Calculated properties

We ran Boltzmann equation in r2SCAN+U on Al2 O7 V2 [#15] (remark: without scattering by spins) and found that its ratio of the best direction's lattice thermal conductivity to the worst's at 300 K by the Boltzmann equation in r2SCAN+U is 1.15, its lattice thermal conductivity in its worst direction at 300 K by the Boltzmann equation in r2SCAN+U is 4.35 W/(m K), its mean lattice thermal conductivity at 300 K by the Boltzmann equation in r2SCAN+U is 4.77 W/(m K) and its mean lattice thermal conductivity in r2SCAN+U at 300 K in grains of 50 nm is 3.5 W/(m K). We ran PBE0 on O4 Sc2 Sr1 [#63] and found that its energy of formation is -3.47 eV/atom. When Mg3TeO6 [R-3] (gap: HSE06, wavelength: 193, thickness: 500) is calculated with r2SCAN with independent particles and HSE06's gap, the spread of the onset of absorption between polarisations is 0.20 eV, the absorption coefficient at 193 nm is 16.56 per μm, the limiting solar efficiency of a film 500 nm thick is 0.0 %, the electronic permittivity by independent particles is 3.05 and the Abbe number is 52.2. When Cr2 O4 Si1 [#70] is calculated with r2SCAN+rVV10 (remark: without scattering by spins), the lattice thermal conductivity along a at 300 K by the Boltzmann equation in r2SCAN is 18.45 W/(m K), the lattice thermal conductivity along b at 300 K by the Boltzmann equation in r2SCAN is 7.86 W/(m K), the lattice thermal conductivity along c at 300 K by the Boltzmann equation in r2SCAN is 23.75 W/(m K), the mean lattice thermal conductivity with one isotope of each element at 300 K by the Boltzmann equation in r2SCAN is 16.80 W/(m K) and the lattice thermal conductivity in its best direction at 300 K by the Boltzmann equation in r2SCAN is 23.75 W/(m K). When K1 Pb1 Pd2 [#59] is calculated with r2SCAN, from the Fermi surface, the mean plasma frequency is 4.26 eV. Measurements on ZnSe (F-43m) find a band gap of 2.7 eV (p-type) and a band gap of 2.69 eV. When zinc-blende ZnSe is calculated with DFT-HSE06, the calculated least direct gap is 2.48 eV and the calculated band gap with spin-orbit coupling is 2.34 eV. When InAl3Sb4 [P-43m] is calculated with a thermal average over PBEsol's bands (fitted to HSE06's, with spin-orbit coupling), the electrons' conductivity mass on HSE06's bands is 0.309 mₑ. When Gd1 O3 Sc1 [#62] is calculated with derived from displacements and Berry phases for the dielectric response (r2SCAN), the lowest polar vibration is 98 cm⁻¹. We ran DFT-r2SCAN on Cd1 Np1 O4 [#65] and found that its volume is 14.0 Å³/atom. When the (112) facet of Cu1 Na3 O2 [#72] is calculated with DFT-r2SCAN, the ionization energy is 2.45 eV. We ran DFT-r2SCAN on the (01-13) facet of Sn1 Te2 [#164] and found that its surface energy is 0.14 J/m2. When C1 Er4 Pb2 [#139] is calculated with DFT-r2SCAN, the energy of formation is -0.76 eV/atom. When Ag2 Ge1 S3 (Cmc21) is measured, the volume is 22.06 Å³/atom (diffraction). When Ag2 Ge1 S3 [#9] is calculated with DFT-r2SCAN, the volume is 21.8 Å³/atom. When the (001) facet of Se2 Si1 [#14] is calculated with r2SCAN+rVV10, the surface energy is 0.10 J/m2. We ran DFT-r2SCAN on Ba1 Pt1 [#194] and found that its root-mean-square Fermi velocity is 5.23 10⁵ m/s, its plasma frequency along a is 2.23 eV, its plasma frequency along b is 2.23 eV and its plasma frequency along c is 2.61 eV. When Y4SiS3 [I4/mmm] is calculated with DFT-r2SCAN, the energy of formation is -2.00 eV/atom.